Computed values

Compound	Space group	Case	Method	Remark	Result	observed
monoclinic Li₂ZrO₃	-	-	WC	doubtful: it includes the strain energy of another functional's geometry	enthalpy of formation -2.8 eV atom⁻¹	formation enthalpy = -1760.2 kJ/mol (298.15 K)
TiSn₂S₆	P3̄m1, No. 164	-	PBE+D3(BJ)	-	unit-cell parameter a 3.578 Å; unit-cell edge length c 17.16 Å	-
Al₂In₂AsSb₃	Cmm2, No. 35	-	PET-OMat-S (machine-learned potential)	-	enthalpy of formation -0.2 eV atom⁻¹	-
D023 HfAl3	I4/mmm	Mo substituting for Hf, 1 in 10	GGA-PBE	-	near-Fermi-level density of states (DOS, window half-width ≈ 0.4 eV) 0.313 states/eV per atom	-
ZrRuP	P31m	Au substituting for Ru, 1 in 9	r²SCAN	-	near-Fermi-level density of states (DOS, window half-width ≈ 0.4 eV) 0.479 states/eV per atom	-
InBiGaAlSb4	I-4	(100) surface, 6.4 Å film	GGA-PBEsol	-	E_surf 0.3 J m⁻²	-
CaC2-type BaO₂	-	Y dopant on a Ba site (Y_Ba), 1 out of 8	r²SCAN	-	unit-cell parameter a 3.804 Å; unit-cell edge length c 6.779 Å; average nearest-neighbor distance at the 10-coordinate dopant site 2.569 Å; relative change in mean atomic volume -1.422 %	-
WGeSi	C2/m	As substituting for Ge, 1 in 12	GGA-PBE	-	near-Fermi-level density of states (DOS, window half-width ≈ 0.4 eV) 0.210 states/eV per atom	-
Pt₂Al₃	P3̄m1, No. 164	-	GGA-PBEsol	-	enthalpy of formation -1.0 eV atom⁻¹	formation enthalpy = -475 kJ/mol (quoted from the de Boer and Pretorius compilations)
K2NaAlF6	Fm-3m	(110) surface, 11.5 Å film	HSE06@PBE	-	E_vac − E_CBM 1.8 eV	-
(110)-oriented SnPbS₂ surface	P4/mmm, No. 123	5.9 Å thin film	GGA-PBEsol	-	E_vac − E_VBM 4.3 eV	-
(010)-oriented FeNiB₂ surface	P2₁/m, No. 11	7.5 Å thin film	r²SCAN	doubtful: it includes the strain energy of another functional's geometry	E_surf 3.1 J m⁻²	-
CuCrO₂	C2/m, No. 12	neutral O self-interstitial (Oᵢ), periodic cell with 32 atoms	GGA-PBEsol	-	total spin moment m_s of the cell 1.957 μB; highest spin moment of any atom 2.694 μB	-
chalcopyrite MgSiN₂	-	Sb dopant on a Mg site (Sb_Mg), 1 out of 10	PBEsol+D3(BJ)	doubtful: the moment doesn't fit the electron count, so bands are partly filled on this k-mesh	calculated max. energy gap near E_F 1.493 eV; calculated gap between the highest occupied and lowest unoccupied levels 0.000 eV	undoped MgSiN2 (Pna21): band gap = 5.6 eV (X-ray emission and absorption)
(112̄0)-oriented GaInAsSb surface	R3m, No. 160	6.6 Å thin film	GGA-PBE	-	E_vac − E_CBM 4.6 eV	-
LuAl3O6	R3	Ge substituting for Al (site 1 of 3), 1 in 12	GGA-PBEsol	-	unit-cell parameter a 5.026 Å; unit-cell edge length c 13.17 Å; average nearest-neighbor distance at the 6-coordinate dopant site 2.076 Å; relative change in mean atomic volume 1.289 %	-